Computed values

Calculations on Co1 Ni1 W2 (space group P4/mmm) with LAK (remark: not the ground state) yield a net magnetic moment of 0.50 μB/atom.
Calculations on L12 FePt3 with r²SCAN (remark: not the ground state) yield a net magnetic moment of 1.16 μB/atom. Experimentally, Fe0.25Pt0.75 (alloy, Fm-3m) has a saturation moment per atom of 0.94 μB (4.2 K, magnetization).
With TPSS, we obtain for Co1 Cu2 (space group P-3m1) a net magnetic moment of 0.49 μB/atom.
Calculations on O3 Ti1 Y1 (space group P3m1) with GGA-PBE yield a net magnetic moment of 0.20 μB/atom. When O3 Ti1 Y1 (orthorhombic GdFeO3-type perovskite, Pnma) is measured, the saturation moment per atom is 0.16 μB (single crystal, magnetometry).
With GGA-PBE, we obtain for ordered Mg1.5Cd0.5NiTe3 (space group Pm) a net magnetic moment of 0.19 μB/atom.
Calculations on Ca3FeN3 (space group P63/m) (+1% biaxial strain in the (0001) plane) with GGA-PBEsol yield a net magnetic moment of 0.00 μB/atom.
With LDA, we obtain for Co1 Hf1 Ni1 Si2 (space group I-4m2) (under uniaxial strain of +3% in the [001] direction) a net magnetic moment of 0.00 μB/atom.
With TPSS, we obtain for Ni (nickel) a net magnetic moment of 0.62 μB/atom. In experiments on Ni (Fm-3m), the saturation moment per atom is 0.61 μB (fcc).
With PBE+U, we obtain for NaMnTaO4 (space group P4122) a net magnetic moment of 0.00 μB/atom.
Calculations on Ag4CrSnO6 (space group P6322) with r²SCAN yield a net magnetic moment of 0.17 μB/atom.
With GGA-PBE, we obtain for Cr3B2Ge (space group P63/mmc) a net magnetic moment of 0.18 μB/atom.
With GGA-PBEsol, we obtain for Fe1 Mn1 Pd1 Pt1 (space group P4mm) (constrained to the MnFePtNi lattice) a net magnetic moment of 1.73 μB/atom.
Calculations on Br4 Mn1 Zn1 (space group P2/m) with LDA yield a net magnetic moment of 0.83 μB/atom.
With GGA-PBEsol, we obtain for Fe2 Ni3 (space group R-3m) ((0001)-plane biaxial strain: +1.5%, cell clamped out of plane) a net magnetic moment of 1.37 μB/atom. When unstrained Fe0.4Ni0.6 (alloy, Fm-3m) is measured, the saturation moment per atom is 1.5 μB (magnetisation).
Calculations on TiBiFe2O6 (space group R3) with r2SCAN+rVV10 (remark: not the ground state) yield a net magnetic moment of 0.90 μB/atom.
With GGA-PBE, we obtain for Ba2 O6 Ru1 Sn1 (space group P4/mmm) (+1% (001) biaxial strain) (remark: doubtful: the run may have ended in a false, metastable or unconverged electronic or spin state) a net magnetic moment of 0.00 μB/atom.
Calculations on V2S5 (vanadium pentasulfide) (space group Cmmm) with TPSS yield a net magnetic moment of 0.13 μB/atom.
With r²SCAN, we obtain for Fe1 Ir3 (space group Pm-3m) (remark: not the ground state) a net magnetic moment of 0.95 μB/atom.
With GGA-PBE, we obtain for Co2NiCu3 (space group P-3m1) (on the lattice of Pt2NiCu3) a net magnetic moment of 0.69 μB/atom.
Calculations on Fe3 Ni1 O4 (space group Pmmm) (+2% (001) biaxial strain) with LDA (remark: doubtful) yield a net magnetic moment of 1.71 μB/atom.
With AM05, we obtain for LaVO3 (space group R-3c) (+3% shear strain between [11-20] and [1-100]) a net magnetic moment of 0.40 μB/atom.
With GGA-PBE, we obtain for Li2 Mn1 O8 Ta3 (space group R3m) a net magnetic moment of 0.30 μB/atom.
Calculations on MnTe2 (space group Pa-3) with LAK yield a net magnetic moment of 1.17 μB/atom.
With GGA-PBE, we obtain for Co3 Pt1 S2 Si1 (space group R-3m) a net magnetic moment of 0.38 μB/atom.